Computed values

compound & space group & case & theory & remark & result & observed \\
\hline
trigonal Cu₂Pd₃Mg & P-3m1 & (10-10) plane strained biaxially by +3% & DFT (r2SCAN) & doubtful: the k-mesh, or the interpolation on it, may be too coarse & near-Fermi-level density of states (DOS, window half-width ≈ 0.2 eV) 0.212 states/eV per atom & - \\
cubic PbY₃C & Pm-3m & (110) plane strained biaxially by -1.6% & DFT-LDA & - & near-Fermi-level density of states (DOS, window half-width ≈ 0.2 eV) 0.456 states/eV per atom & - \\
monoclinic ruthenium dioxide (RuO₂) & C2/m & (001) plane strained biaxially by +0.5% & DFT (r2SCAN) & - & near-Fermi-level density of states (DOS, window half-width ≈ 0.2 eV) 0.509 states/eV per atom; strain energy 0.366 meV/atom; mean in-plane stress σ∥ (positive = tensile) 1.196 GPa & - \\
orthorhombic PbCoGdSi₂ & Aem2 & under an applied pressure of 10 GPa & PBEsol+U & - & near-Fermi-level density of states (DOS, window half-width ≈ 0.2 eV) 0.369 states/eV per atom; near-EF spin polarization 2.43 %; highest spin moment of any atom 6.900 μ_B & - \\
tetragonal Hf₂O & P4₂/mnm & - & WC & - & near-Fermi-level density of states (DOS, window half-width ≈ 0.2 eV) 0.434 states/eV per atom & - \\
WC-type molybdenum mononitride & - & - & DFT (PBEsol) & - & near-Fermi-level density of states (DOS, window half-width ≈ 0.2 eV) 0.532 states/eV per atom; Fermi-surface average of vF 6.422 10⁵ m/s; GH 186.3 GPa; VRH-averaged elastic modulus E 480.1 GPa; C11 651.0 GPa; C12 192.5 GPa & MoN (P63mc): shear modulus 190 GPa (ultrasonic sound velocities) \\
hexagonal Bi₂CuZr₆ & P-62m & - & DFT (PBEsol) & - & near-Fermi-level density of states (DOS, window half-width ≈ 0.2 eV) 0.825 states/eV per atom & - \\
MgZnPt6 & Fm-3m & -1.6% biaxial strain in the (111) plane & hybrid DFT (HSE06) & - & near-Fermi-level density of states (DOS, window half-width ≈ 0.2 eV) 0.698 states/eV per atom; strain energy 10.20 meV/atom; mean in-plane stress σ∥ (positive = tensile) -7.231 GPa & - \\
tetragonal Au₂CeP₂ & I4/mmm & - & TM & - & near-Fermi-level density of states (DOS, window half-width ≈ 0.2 eV) 0.887 states/eV per atom & - \\
monoclinic CoNbTa₂Zr₂ & C2/m & - & LDA (VWN) & - & near-Fermi-level density of states (DOS, window half-width ≈ 0.2 eV) 0.819 states/eV per atom & - \\
monoclinic Ga₅MgPt₄ & Cm & +2% axial strain in the [001] direction & MS-B86bl & - & near-Fermi-level density of states (DOS, window half-width ≈ 0.2 eV) 0.258 states/eV per atom & - \\
Pt5CuP & P4/mmm & - & DFT-LDA & - & near-Fermi-level density of states (DOS, window half-width ≈ 0.2 eV) 0.761 states/eV per atom & - \\
tetragonal IrFeCaGe₂ & I-4m2 & - & BEEF-vdW & - & near-Fermi-level density of states (DOS, window half-width ≈ 0.2 eV) 0.702 states/eV per atom; near-EF spin polarization -53.05 %; highest spin moment of any atom 1.193 μ_B; MCA energy (positive for easy-axis anisotropy) -0.426 meV/atom; MAE per unit volume (positive for easy-axis anisotropy) -3.821 MJ/m³; orbital contribution to the magnetic moment of the most magnetic element -0.002 μ_B & - \\
hcp iron & - & sheared by +2.4% between the [11-20] and [1-100] axes & AM05 & - & near-Fermi-level density of states (DOS, window half-width ≈ 0.2 eV) 1.183 states/eV per atom; Fermi-surface average of vF 3.661 10⁵ m/s & - \\
tetragonal Au₂PdTa₃ & P4/mmm & - & SOGGA11 & - & near-Fermi-level density of states (DOS, window half-width ≈ 0.2 eV) 0.638 states/eV per atom & - \\
orthorhombic VTi₂Si₃ & Amm2 & (010) plane strained biaxially by +1% & LDA (VWN) & - & near-Fermi-level density of states (DOS, window half-width ≈ 0.2 eV) 0.659 states/eV per atom & - \\